When B2Ta (P6/mmm) is calculated with r2SCAN+rVV10 on rescaled r2SCAN geometries, the formation energy from the elements is -0.68 eV per atom. Experiment gives it a formation enthalpy of -50.2 kcal/mol, or -0.726 eV/atom.

We ran optB88-vdW//rev-vdW-DF2 on CrB-type BNi (remark: not checked against measurements) and found that its formation energy from the elements is -0.19 eV per atom. Measurements on it find a formation enthalpy of -46.4 kJ/mol, or -0.24 eV/atom (orthorhombic, 298 K).

We ran rev-vdW-DF2 on orthorhombic CMo2 (remark: not checked against measurements) and found that its formation energy from the elements is -0.17 eV per atom. As measured, it has a formation enthalpy of -52.3 kJ/mol, or -0.181 eV/atom (orthorhombic, 298 K).

We ran RPBE on rescaled r2SCAN geometries on AlOs (Pm-3m) and found that its formation energy from the elements is -0.39 eV per atom. In experiments on AlOs (Pm-3m), the formation enthalpy is -77 kJ/mol (powder, direct synthesis calorimetry).

We ran PBEsol on r2SCAN geometries on Si2W (I4/mmm) and found that its formation energy from the elements is -0.45 eV per atom. When Si2W (I4/mmm) is measured, the formation enthalpy is -93.5 kJ/mol (298 K).

We ran RPBE//rev-vdW-DF2 on γ-Cu5Zn8 (remark: not checked against measurements) and found that its formation energy from the elements is -0.10 eV per atom. In experiments on it, the formation enthalpy is -158 kJ/mol (298 K).

We ran rev-vdW-DF2 on MgZn2-type TiZn2 (remark: not checked against measurements) and found that its formation energy from the elements is -0.20 eV per atom.

When fcc HNi is calculated with rev-vdW-DF2 (remark: not checked against measurements), the formation energy from the elements is -0.03 eV per atom. In experiments on it, the formation enthalpy is -4.4 kJ/mol.

When Mo2N (I41/amd) is calculated with RPBE on r2SCAN geometries, the formation energy from the elements is -0.14 eV per atom. In experiments on it, the formation enthalpy is -69.61 kJ/mol (powder, 298 K, combustion calorimetry).

When orthorhombic B2Ru is calculated with r2SCAN+rVV10//rev-vdW-DF2 (remark: not checked against measurements; has imaginary modes), the formation energy from the elements is -0.31 eV per atom.

We ran r2SCAN+rVV10//rev-vdW-DF2 on Magnéli phase O9V5 (remark: not checked against measurements; open d shells are described poorly without a U) and found that its formation energy from the elements is -2.73 eV per atom. When it is measured, the formation enthalpy is -3380.4 kJ/mol (298 K).

When F3Pd (R-3c) is calculated with RPBE//rev-vdW-DF2 (remark: not checked against measurements; counts from a falsely ferromagnetic state of an element; open d shells are described poorly without a U), the formation energy from the elements is -1.16 eV per atom. As measured, Pd2F6 (R-3) has a formation enthalpy of -967.4 kJ/mol, or -1.253 eV/atom (298.15 K, fluorine bomb calorimetry).

We ran r2SCAN+rVV10//rev-vdW-DF2 on AlB2-type B2Sc (remark: not checked against measurements; counts from a magnetic state of an element, which rev-vdW-DF2 finds nonmagnetic) and found that its formation energy from the elements is -0.93 eV per atom. As measured, it has a formation enthalpy of -63.3 kcal/mol, or -0.915 eV/atom (298 K).

We ran RPBE on r2SCAN geometries on Ti2AlC (P63/mmc) and found that its formation energy from the elements (against diamond) is -0.74 eV per atom.

We ran r2SCAN+rVV10//rev-vdW-DF2 on RhO2 (P42/mnm) (remark: not checked against measurements; open d shells are described poorly without a U) and found that its formation energy from the elements is -1.01 eV per atom. Experimentally, it has a formation enthalpy of -244.9 kJ/mol (powder, 298.15 K, solid-state EMF cell).

When fluorite-type H2Nb is calculated with rev-vdW-DF2 (remark: not checked against measurements), the formation energy from the elements is -0.25 eV per atom.

We ran r2SCAN+rVV10//rev-vdW-DF2 on MoZn6 (Fm-3m) (remark: not checked against measurements) and found that its formation energy from the elements is -0.03 eV per atom.

We ran RPBE//rev-vdW-DF2 on HfP2 (Pnma) (remark: not checked against measurements) and found that its formation energy from the elements (from solid Hf and black phosphorus) is -0.91 eV per atom.

When Pt3Al (P4/mbm) is calculated with optB88-vdW//rev-vdW-DF2, the formation energy from the elements is -0.70 eV per atom. When it is measured, the formation enthalpy is -280 kJ/mol, or -0.7255 eV/atom (quoted from the de Boer 1988 and Pretorius 1991 compilations).

We ran RPBE//rev-vdW-DF2 on Br3Ru (P63/mcm) (remark: not checked against measurements; has imaginary modes; open d shells are described poorly without a U) and found that its formation energy from the elements (from solid Ru and Br₂ gas) is -0.27 eV per atom.

We ran rev-vdW-DF2 on Al3Zr4 (P6/mmm) and found that its formation energy from the elements is -0.47 eV per atom.

We ran r2SCAN+rVV10//rev-vdW-DF2 on CrB-type ScSi (Cmcm) (remark: counts from a magnetic state of an element, which rev-vdW-DF2 finds nonmagnetic) and found that its formation energy from the elements is -0.90 eV per atom.

We ran r2SCAN on Al3Sc (Pm-3m) and found that its formation energy from the elements is -0.49 eV per atom. Experiment gives it a formation enthalpy of -174 kJ/mol (L12 ordered cubic, 300 K).

When CHf (Fm-3m) is calculated with optB86b-vdW on r2SCAN geometries, the formation energy from the elements (against diamond) is -1.05 eV per atom.